Computed values

r2SCAN+D3(BJ)-ATM run on Sc2AgGa (P4/mmm), Sn substituting for Ga, 1 in 8 finished: N(E) within ~0.4 eV of EF = 0.668 states/eV per atom
r2SCAN+D3(BJ) run on CsKZnSn intermetallic (P21/m, no. 11), neutral Sn-site vacancy, 32-atom supercell, referenced to the pure elements finished: defect formation enthalpy ΔHf = 2.3 eV
r2SCAN run on Pb3SSe2 (P21/m, no. 11), neutral Pb-site vacancy (next to 3 S and 3 Se), 24-atom simulation cell finished: mean radial shift ⟨Δr⟩ of the defect's first neighbours (negative if inward) = 0.109 Å, maximum host-atom displacement = 0.177 Å
PBEsol run on lanthanum nickel phosphide (La2Ni4P3) (I-4m2, no. 119), (100)-oriented surface, slab thickness = 7.9 Å finished: surface energy σ = 1.6 J m⁻²
GAM run on NiAsO4 (I41md) finished: net magnetic moment μ = 0.2 μ_B/atom
r2SCAN+D3(BJ) run on ordered PtSe1.5S0.5 (P-3m1, no. 164) finished: N(E) within ~0.4 eV of EF = 0.147 states/eV per atom, mixing energy relative to PtS2 and PtSe2 in the P-3m1 structure = 4.390 meV per atom
HISS run on indium telluride (In3Te2) (R-3m, no. 166), (11-20)-oriented surface, slab thickness = 4.3 Å (remark: doubtful) finished: electron affinity = 4.8 eV
SevenNet-0 (machine-learned potential) run on iron aluminum boride (Fe3Al2B2) (Cmmm, no. 65) finished: Hill-averaged shear modulus GH = 90.25 GPa, isotropic Young's modulus in the Voigt–Reuss–Hill (VRH) scheme = 240.4 GPa, ν_VRH = 0.332, polycrystalline longitudinal elastic wave velocity vl = 7.792 km s⁻¹, vt (polycrystal) = 3.906 km s⁻¹, elastic Debye temperature θD = 610.6 K
HSE06 run on strontium tin oxide (Sr2SnO4) (P42/ncm, no. 138), substitutional Rh impurity at the Sr site, 1 out of 8 finished: computed largest gap near EF = 2.331 eV, computed HOMO-LUMO gap = 2.331 eV, total magnetization of the cell = 1 μB [experiment: undoped Sr2SnO4 (Cmce): optical gap 4.6 eV (roughly, at an unstated temperature, by optical absorption)]
r2SCAN run on ordered Ge0.375Si0.625 (I-42m, no. 121) finished: unit-cell edge length a = 5.519 Å, lattice parameter c = 11.04 Å
r2SCAN run on WMoIrAg intermetallic, (001)-oriented film, approximately 10 Å thick, indexed in the ordered unit cell, with Ru on the outermost Mo sites finished: N(E) within ~0.2 eV of EF = 1.076 states/eV per atom
PBEsol run on YbMgSn intermetallic (P31m, no. 157) finished: computed HOMO-LUMO gap = 0.000 eV
PBEsol run on ordered Mg0.2Cd0.8S (R3m, no. 160), (11-20)-oriented surface, slab thickness = 6.2 Å finished: surface energy σ = 0.5 J m⁻²
LDA run on Au6Zn8Sn intermetallic (R-3, no. 148) finished: N(E) within ~0.4 eV of EF = 0.249 states/eV per atom
PBEsol run on Ti3C2Si MAX phase finished: N(E) within ~0.4 eV of EF = 0.297 states/eV per atom
LDA run on Hf3Au2CuAl3 intermetallic (P-62m, no. 189), (10-10)-oriented surface, slab thickness = 17.5 Å (remark: doubtful: it includes the strain energy of another functional's geometry) finished: surface energy σ = 2.3 J m⁻²